DFT results

## ordered Cd₀.₈Hg₀.₂Te [Cm, no. 8]
Stillinger-Weber (force field) results
average volume per atom: 34 Å³ per atom

## ordered TaAs₀.₅P₀.₅ [Imm2, no. 44]
PET-MAD-S 1.6 (machine-learned potential) results
average volume per atom: 17 Å³ per atom

## SnZnTe₂ [R3̄m, no. 166]
PET-OMAD-S (machine-learned potential) results
modulus of rigidity (Hill average): 19.36 GPa
E_VRH: 51.39 GPa
elastic constant C11: 70.70 GPa
elastic constant C12: 36.67 GPa
elastic constant C13: 38.92 GPa
elastic constant C33: 76.28 GPa

## TiFeCoPt [P4mm]
PET-OMat-S (machine-learned potential) results
lowest zone-center optical phonon frequency (negative if imaginary): 123.0 cm⁻¹

## anatase titanium(IV) oxide [I4₁/amd, no. 141]
revTPSS results
remark: doubtful: it includes the strain energy of another functional's geometry
relative energy vs. the C2/m polymorph: -11.30 meV per atom

## AgGaO2 [P3m1]
r²SCAN results
formation enthalpy: -1.1 eV atom⁻¹

## Sr₂TaSnO₆ [Fm3̄m, no. 225]
GGA-PBE results
average volume per atom: 15 Å³ per atom

## TiVO₄ [I4̄m2, no. 119], -0.5% [001] uniaxial strain
PBE+U results
computed bandgap energy: 0.0 eV

## Zr₃Ti₄N₇ [R3m, no. 160], -1.5% [0001] uniaxial strain
GGA-PBE results
electronic DOS in a window of about ±0.4 eV centered on the Fermi energy: 0.394 states/eV per atom
E_strain: 2.689 meV per atom
tension-positive uniaxial stress: -5.338 GPa

## CdInAlO4 [Imma], +4.5% biaxial strain in the (001) plane, other dimensions held
GGA-PBE results
computed bandgap energy: 1.0 eV

## HfNbN₂ [P6̄m2, no. 187], 5 GPa
DFT-LDA results
electronic DOS in a window of about ±0.2 eV centered on the Fermi energy: 0.328 states/eV per atom
avg. Fermi velocity vF: 4.802 10⁵ m/s

## Pt₃Au [Pm3̄m, no. 221]
GGA-PBEsol results
remark: without LO-TO splitting
highest Γ-point phonon frequency: 193 cm⁻¹

## PbCdSSe [P6̄m2, no. 187]
DFT-LDA results
average volume per atom: 31 Å³ per atom

## antiperovskite Fe₃GaC, non-spin-polarized
GGA-PBE results
cell length a: 3.736 Å
crystallographic density Dx: 7.935 g/cm3
average nearest-neighbour interatomic distance: 2.023 Å

## Hf₂SSe₂Te [P3m1, no. 156]
r²SCAN+D3(BJ) results
cell length a: 3.768 Å
length of lattice vector c: 12.59 Å
crystallographic density Dx: 7.236 g/cm3
average nearest-neighbour interatomic distance: 2.660 Å
shortest Hf nearest-neighbour distance: 2.559 Å
longest Hf–X distance (X = first-shell neighbor): 2.867 Å

## CsCl-type MgAg, (111) biaxial strain, ε = +1.5%
r²SCAN results
average volume per atom: 18 Å³ per atom
experiment: unstrained MgAg (Pm-3m): volume 18.00 Å³/atom (diffraction)

## ZrNbF₆ [I4/mmm, no. 139]
GGA-PBEsol results
formation enthalpy: -3.0 eV atom⁻¹

## Nb₂W₂Se₇Te [Cm, no. 8], (100) biaxial strain, ε = +3%
r²SCAN+rVV10 results
remark: doubtful
electronic DOS in a window of about ±0.4 eV centered on the Fermi energy: 0.418 states/eV per atom

## RuIrSi₄ [R3̄m, no. 166]
GGA-PBEsol results
formation enthalpy: -0.4 eV atom⁻¹

## zinc blende copper monobromide, (111) biaxial strain, ε = -1%
GGA-PBE results
electron effective mass: 0.13 m₀
experiment: unstrained CuBr (cubic (Td), F-43m): electron mass 0.25 m_e (single crystal)

## ordered Sc₀.₂₅Ga₀.₇₅N [P6̄m2, no. 187], 6 GPa
GW (G₀W₀@PBE) results
computed bandgap energy: 2.0 eV

## WVSSe3 [P3m1]
LDA (VWN) results
net spin moment: 0.1 μB/atom

## ω-Ta [P6/mmm]
EAM (force field) results
lowest zone-center optical phonon frequency (negative if imaginary): -104.8 cm⁻¹

## HfTi₂TaSi₄ [Pmmm, no. 47], 16 GPa
r²SCAN results
longest Si–X distance (X = first-shell neighbor): 2.887 Å
relative change in volume ΔV/V0: -9.408 %

## CoSi (cobalt monosilicide) [F4̄3m, no. 216]
SevenNet-0 (machine-learned potential) results
average volume per atom: 17 Å³ per atom

## SnCdS₂, two-dimensional crystal
GGA-PBE results
computed minimum vertical band gap: 2.054 eV

## CaSnTi2O6 [P4/mmm]
GGA-PBE results
modulus of rigidity (Hill average): 93.49 GPa
E_VRH: 237.9 GPa
elastic constant C11: 308.1 GPa
elastic constant C12: 108.1 GPa
elastic constant C13: 107.8 GPa

## Fe₂MnNi₂ [R3̄m, no. 166]
MACE-MPA-0 (machine-learned potential) results
remark: without LO-TO splitting
highest Γ-point phonon frequency: 277 cm⁻¹

## TbNi₄Sb₁₂ [Im3̄, no. 204]
GGA-PBE results
formation enthalpy: -0.2 eV atom⁻¹

## GaN [P63/mmc], at 4.5 GPa
GGA-PBE results
remark: doubtful: the pseudopotential, basis or grid may have caused an error
computed minimum vertical band gap: 1.767 eV
experiment: GaN (hexagonal, P63mc) at ambient pressure: band gap 3.36 eV (300 K)

## Mn₃Fe₅ [Cmm2, no. 35], 6 GPa
PET-OMat-S (machine-learned potential) results
average volume per atom: 11 Å³ per atom

## LiFeNbO₄ [Imma, no. 74]
GGA-PBE results
computed bandgap energy: 0.0 eV